{"formula": "tetragonal lanthanum orthovanadate", "sg": "I4₁/amd, no. 141", "case": "K-on-La substitution, substitution level 1/6", "xc": "HSE06", "theoretical widest gap near the Fermi level [eV]": 3.274, "theoretical gap between filled and empty levels [eV]": 1.086, "measured": "LaVO4 (P21/c): optical gap = 3.4 eV (roughly, from a Tauc plot that assumes an indirect gap, at room temperature, by diffuse reflectance, on a polycrystal)"}